Calculated properties

4H-silicon carbide, 15 GPa
functional: MEAM (force field)
atomic volume: 9.8 Å^3/atom
measured: SiC (R3m) at ambient pressure: volume 10.33 Å³/atom (diffraction)

YSH (P-6m2)
functional: PET-OMat-S (machine-learned potential)
atomic volume: 15.2 Å^3/atom

GeSn3 (Cmme)
functional: HISS
atomic volume: 33.1 Å^3/atom

Hf2Se (dihafnium selenide) (P63/mmc)
functional: r2SCAN meta-GGA
atomic volume: 20.9 Å^3/atom